Simulation summary

With LDA, we obtain for tetragonal ADA (NH6AsO4) a clamped-ion dielectric permittivity ε(∞) of 2.66.
With r2SCAN0, we obtain for BaNd2Ti3O10 in P21/m (remark: it relaxed far from the starting structure; of the electrons alone, at long wavelengths) a refractive index of 2.07 and a double refraction of 0.0449.
Calculations on the barium yttrium copper oxide Ba2YCu3O7 in Pmmm with vdW-DF-cx yield a single-crystal elastic constant C33 of 175 GPa, a single-crystal elastic constant C44 of 55.4 GPa and a single-crystal elastic constant C66 of 89.7 GPa.
Calculations on Li3Al2 intermetallic in R-3m with vdW-DF-cx yield an average volume per atom of 16.3 Å³/atom.
With PBEsol, we obtain for wadeite-type K2Si4O9 an average volume per atom of 12.1 Å³/atom. Measurements on K2Si4O9 (P63/m) find a volume of 12.00 Å³/atom (diffraction).
Calculations on θ-Fe4Al13 with r2SCAN+rVV10 yield an average volume per atom of 14.0 Å³/atom.
With HSE06+D3, we obtain for eta-TiNi3 in P6_3/mmc a K_0 of 240 GPa.
Calculations on Ti2AlC MAX phase in P63/mmc with revPBE yield an average volume per atom of 14.2 Å³/atom.
Calculations on the strontium bismuth oxide SrBi2O6 in P-31m with HSE06, corrected for spin-orbit coupling yield a theoretical band gap of 2.96 eV. As measured, it has an optical gap of 2.0 eV (diffuse reflectance).
Calculations on CsGeI3 in R3m with r2SCAN0 yield a theoretical E_g (direct) of 2.17 eV. In the lab, it shows a band gap of 1.6 eV.
Calculations on WCl6 in R-3 with r2SCAN0 yield an average volume per atom of 28.1 Å³/atom. Measurements on it find a volume of 25.50 Å³/atom (diffraction).
Calculations on pyrite FeS2 in Pa-3 with BEEF-vdW yield an a of 5.439 Å. In the lab, it shows a = 5.417 Å (pyrite).